Simulation summary

GW (G0W0 from PBE) run on zinc-blende boron phosphide (F-43m), at a pressure of 20 GPa finished: computed band gap = 1.75 eV [experiment: BP (F-43m) at ambient pressure: band gap 2.0 eV (298 K)]
PET-OMat-S+D3(BJ) (machine-learned potential) run on rock-salt barium telluride, under biaxial strain of +1% in the (110) plane finished: volume = 43.3 Å³ per atom [experiment: unstrained BaTe (Fm-3m): volume 42.62 Å³/atom (diffraction)]
PW91 run on intermetallic TiRu3Al2 (P-3m1) finished: computed band gap = 0.00 eV
DFT-PBEsol run on Ti2HfC3 (titanium hafnium carbide) (I4/mmm) finished: resistivity at 300 K = 20.1 μΩ cm
DFT-PBE run on lanthanum hexaboride (LaB6) (Pm-3m) finished: density of states within about 0.2 eV of the Fermi level = 0.119 states/eV per atom
DFT-PBEsol run on GaBP2 (P3m1), -1% biaxial strain in the (0001) plane finished: strain normal to the (0001) plane = 0.276 %
WC run on yttrium nickel borocarbide (YNi2B2C) (I4/mmm) finished: density of states within about 0.2 eV of the Fermi level = 0.464 states/eV per atom
EAM (force field) run on intermetallic AgCuAl (P3m1) (remark: without LO-TO splitting) finished: top optical phonon = 260 cm⁻¹
DFT-PBE run on intermetallic CoW2 (Fm-3m) finished: lowest optical phonon at the zone centre (negative if imaginary) = 110.0 cm⁻¹
r2SCAN+SOC run on WC-type zirconium monotelluride (remark: doubtful) finished: density of states within about 0.2 eV of the Fermi level = 0.144 states/eV per atom
PBEsol0 run on aluminum antimonide (AlSb) finished: computed band gap = 2.34 eV [experiment: band gap 1.6 eV (300 K)]
PW91 run on bcc tantalum finished: volume = 18.2 Å³ per atom [experiment: volume 18.06 Å³/atom (diffraction)]
DFT-PBEsol run on CoRhAl3 (P3m1) finished: resistivity times mean free path, ρλ (in the basal plane) = 7.991 10⁻¹⁶ Ω m², resistivity times mean free path, ρλ (along c) = 10.92 10⁻¹⁶ Ω m², Poisson's ratio (Hill average) = 0.296, longitudinal speed of sound in a polycrystal = 6.638 km/s, transverse speed of sound in a polycrystal = 3.571 km/s, elastic Debye temperature = 489.2 K
DFT-PBE run on intermetallic Nb3Ga (Pm-3n), in the unit cell of Mo3Ga finished: density of states within about 0.2 eV of the Fermi level = 1.227 states/eV per atom
DFT-PBEsol run on GaAlN2 (R3m), at 4.5 GPa finished: lattice constant a = 3.115 Å, lattice constant c = 15.25 Å, density = 4.846 g/cm³, mean distance to the nearest neighbour = 1.891 Å, shortest distance from Al to its first shell of neighbours = 1.875 Å, longest distance from Al to its first shell of neighbours = 1.893 Å
DFT (LDA) run on cadmium thioaluminate (CdAl2S4) (Fd-3m), in the unit cell of ZnAl2S4 finished: computed smallest direct gap = 2.474 eV [experiment: unstrained CdAl2S4 (tetragonal, I-4): band gap 4.2 eV (approximate)]